Calculated properties

Q: What does PBE give for Ir4C (Pm-3m)?
A: The volume is 13.5 Å³ per atom.

Q: What does LDA give for Al-site Zn (ZnAl) in GaAlO3 (R32) (Zn doping level: 25%)?
A: The calculated widest gap near the Fermi level is 3.461 eV and the calculated gap between filled and empty levels is 0.000 eV.
In experiments on GaAlO3 (alloy, R-3c), the band gap is 6.45 eV (film, XPS energy-loss onset).

Q: What does RPBE give for the (100) surface plane of Si5C3Ge2 (C2) (d_slab = 3.8 Å)?
A: The work function is 4.75 eV.

Task: estimate the PBEsol result for Ge substituting for Si in orthorhombic PtSi (Pnma) (12.5% Ge).
Answer: lattice constant a 5.595 Å, lattice constant b 3.618 Å, lattice constant c 5.952 Å, mean distance from the doped site to its 8 nearest neighbours 2.651 Å and change in volume per atom 1.169 %

Q: What does GW (G₀W₀@PBE) give for double perovskite Ba2MgWO6 (Fm-3m)?
A: The calculated band gap is 4.35 eV.

Q: What does HSE06@PBE give for a two-dimensional structure of cadmium dichloride (R-3m) (number of layers: 1)?
A: The ionization potential is 8.95 eV.

Q: What does PBE give for the (100) surface plane of TaWGe2Si2 (C2/m) (d_slab = 16.4 Å)?
A: The surface energy is 1.71 J/m².

Task: estimate the r2SCAN result for Sn5GeN8 (Pm) (remark: doubtful).
Answer: hole mass (harmonic mean over directions) 2.666 m_e

Q: What does r2SCAN give for the (111) surface plane of gamma′-trinickel aluminide (Pm-3m) (d_slab = 8.1 Å) (remark: doubtful)?
A: The work function is 4.80 eV.

Task: estimate the PBEsol result for the (11-20) surface plane of MgHgSeTe (R3m) (d_slab = 6.7 Å).
Answer: calculated smallest direct gap 1.376 eV

Q: What does LDA give for the (010) surface plane of Ga3AsSb2 (Imm2) (d_slab = 12.9 Å)?
A: The surface energy is 0.65 J/m².

Q: What does PBE+D3(BJ) give for a neutral Se vacancy (next to 3 W) in NbWS2Se2 (P3m1) (24-atom cell)?
A: The density of states within about 0.4 eV of the Fermi level is 0.448 states/eV per atom.

Task: estimate the PBE result for the (010) surface plane of InGaAlP3 (Imm2) (d_slab = 4.0 Å).
Answer: surface energy 0.56 J/m²

Q: What does PBE give for the (110) surface plane of B2 cobalt monoaluminide (Pm-3m) (d_slab = 10.0 Å) (remark: doubtful: it includes the strain energy of another functional's geometry)?
A: The surface energy is 2.11 J/m².

Q: What does HSE03 give for W2Mo2S7Se (Cm)?
A: The calculated widest gap near the Fermi level is 1.185 eV and the calculated gap between filled and empty levels is 1.185 eV.

Q: What does PBE+D3 give for a neutral S-site vacancy (VS) (next to 3 In and 1 Zn) in a sheet of zinc thioindate (28-atom host supercell) (remark: doubtful)?
A: The ionization potential is 6.12 eV.

Q: What does r2SCAN give for the (11-20) surface plane of SnGeSe2 (R3m) (d_slab = 8.2 Å)?
A: The ionization potential is 5.01 eV.

Q: What does PBE give for Ti-site Bi (BiTi) in tetragonal perovskite lead(II) titanate (1 in every 6 substituted)?
A: The lattice constant a is 3.882 Å, the lattice constant c is 4.942 Å, the mean distance from the doped site to its nearest neighbour is 2.105 Å and the change in volume per atom is 5.951 %.

Task: estimate the LDA result for KRb2Bi (F-43m).
Answer: mean electron effective mass 0.07 electron masses

Task: estimate the LDA result for YCI (C2/m).
Answer: density of states within about 0.2 eV of the Fermi level 0.261 states/eV per atom

Task: estimate the optB88-vdW result for AlAg3 (Pm-3m).
Answer: calculated band gap 0.00 eV

Task: estimate the HSE06 result for a sheet of BiIr2NbS8 (Pmn21) (1 layer) (remark: doubtful).
Answer: electron affinity 5.45 eV

Q: What does PBE give for Pt substituting for Ru (site 4 of 7) in Ru5Rh (Pmm2) (5% Pt)?
A: The lattice constant a is 2.727 Å, the lattice constant b is 12.91 Å, the lattice constant c is 4.728 Å, the mean distance from the doped site to its 12 nearest neighbours is 2.713 Å and the change in volume per atom is 0.541 %.

Task: estimate the LDA result for a neutral Ti-site vacancy (VTi) in C54-titanium disilicide (36-atom host supercell).
Answer: density of states within about 0.4 eV of the Fermi level 0.419 states/eV per atom